DFT results

Within r2SCAN, Be$_2$Hf (No. 191) is found to have a volume per atom of 13.1 A^3/atom.

Co$_3$GeU$_2$ (No. 194) was studied in r2SCAN, where its volume per atom equals 14.5 A^3/atom.

Within r2SCAN, B2 NiGa (Pm-3m) is found to have a volume per atom of 11.9 A^3/atom. In experiments on it, the volume is 12.02 Å³/atom (diffraction).

Within r2SCAN, B$_{12}$Mg$_3$V$_5$ (No. 25) is found to have a volume per atom of 8.8 A^3/atom.

Within r2SCAN, BeS$_2$Zn (No. 26) is found to have a volume per atom of 16.9 A^3/atom.

Ge$_2$LaNiZn (No. 107) was studied in r2SCAN, where its volume per atom equals 18.5 A^3/atom.

Within PBEsol, antiperovskite CGaMn$_3$ is found to have a volume per atom of 10.6 A^3/atom. In experiments on CGaMn3 (Pm-3m), the volume is 11.83 Å³/atom (diffraction).

Ge$_2$PbRh$_3$ (No. 14) was studied in PBEsol, where its volume per atom equals 16.4 A^3/atom.